Calculated properties

HfTe [I41md, tetragonal] | r2SCAN+rVV10 | E_f: -0.8 eV atom⁻¹
TiNb3WOsB4 [Pm, monoclinic], (001) facet | r2SCAN | surface energy: 3.5 J/m2
RuSn4Te2 [P-3m1], (0001) surface | PBEsol | surface energy: 0.1 J/m2
ZrSiSe [Pnma], (101) surface | r2SCAN (remark: on (101), with the saddle 0.11 eV below the gas) | E_a(H2(g) dissociative adsorption, r2SCAN): 0 eV
Cs2CaCl4 [I4/mmm] | HSEsol | E_f: -2.4 eV atom⁻¹
Ca6Au5 [Immm, orthorhombic], (001) facet | r2SCAN | surface energy: 0.7 J/m2
CABB double perovskite | HSE06 | theoretical min. direct gap: 3.20 eV | theoretical SOC-corrected band gap: 1.75 eV; vs experiment: band gap 2.3 eV (cubic double perovskite, powder, UV-Vis absorption); Cs2AgBiBr6 (Fm-3m): smallest direct gap 2.5 eV (film, optical absorption)
magnesium carbonate [Pnma, orthorhombic] | HSE06 | theoretical E_g: 6.5 eV
K3InS3 [C2/m, monoclinic] | r2SCAN | theoretical min. direct gap: 2.96 eV | theoretical SOC-corrected band gap: 2.87 eV
Hf12Os9Au5 [Cmmm] | r2SCAN | compression modulus: 212 GPa
Y3Co2Al3H [Amm2, orthorhombic] | r2SCAN+rVV10 | E_f: -0.3 eV atom⁻¹
half-Heusler HfPtSn | r2SCAN | mass density: 12.80 g/cm^3 | energy relative to competing phases: -231 meV atom⁻¹ | cohesive energy (E_coh): 6.19 eV atom⁻¹
Ti4MoB2HTe [P4/mbm, tetragonal] | r2SCAN | theoretical E_g: 0.0 eV
SrCu2O2 [Immm], (011) surface | r2SCAN | surface energy: 0.6 J/m2
KGdSnO4 [P-421m, tetragonal] | r2SCAN (remark: the magnetic order is undecided) | largest atomic magnetic moment: 6.83 μ_B | magnetisation μ_0M: 0.00 T | FM stabilisation energy against the most favourable competing order: -1 meV per magnetic atom
MgHf12N6S12 [P-31m, trigonal], spin-unpolarized | r2SCAN | mass density: 8.23 g/cm^3 | cohesive energy (E_coh): 6.34 eV atom⁻¹ | density of states at the Fermi energy: 0.376 per eV per atom
Heusler Pd2HfSn [Fm-3m, cubic] | PBEsol | mass density: 12.22 g/cm^3 | density of states at the Fermi energy: 0.40 per eV per atom
BaLuGaSe4 [Pnma, orthorhombic] | r2SCAN+U ΔSCF, scaled to measurement | estimated lowest 4f→5d absorption energy of Ce³⁺: 2.62 eV
Zn2GaPN4 [I-4, tetragonal] | r2SCAN+rVV10 | compression modulus: 204 GPa
pseudobrookite magnesium dititanate | r2SCAN, at 300 K with vibrations | phonon-corrected volume V at room temperature from the r2SCAN meta-GGA: 11.48 Å^3/atom; vs experiment: volume 11.37 Å³/atom (diffraction)
LiBi3O5 [I23, cubic] | PBEsol | atomic volume: 15 Å^3/atom
ZrCo4Cd [F-43m, cubic] | r2SCAN | net magnetic moment μ: 1.0 μ_B/atom
Ti12Pt2C6N5 [R-3m, rhombohedral], (0001) facet | r2SCAN | surface energy: 1.1 J/m2
Hf5MoN6 [C2/m] | r2SCAN | shear modulus: 148 GPa | Young modulus: 379 GPa
Sr7LaIr4Nb4O24 [P1, triclinic] | r2SCAN | net magnetic moment μ: 0.0 μ_B/atom
Hg(NO3)2 [Pa-3, cubic] | r2SCAN+D4 | E_f: -0.4 eV atom⁻¹
SmIr3B [Cm] | PBEsol | mass density: 16.21 g/cm^3 | energy relative to competing phases: 23 meV atom⁻¹ | density of states at the Fermi energy: 0.52 per eV per atom
vanadium(IV) oxide(B) [C2/m, monoclinic], (100) facet | r2SCAN | work function: 5.2 eV; vs experiment: VO2 (P21/c): work function 4.81 eV
Cs2Zn2BeTe4 [Ibam] | r2SCAN | net magnetic moment μ: 0.0 μ_B/atom
TlSc3S5 [P21/m], (100) surface | the study of adsorption in HSE06+D4 (starting from r2SCAN+rVV10's structures) | E_ads of CO (HSE06+D4): -0.56 eV
Ho2ScHfRe6Os2 [P3m1, trigonal], (11-20) facet | r2SCAN | work function: 4.1 eV
KAc2Te3 [P63/mmc, hexagonal] | r2SCAN+rVV10 | compression modulus: 33 GPa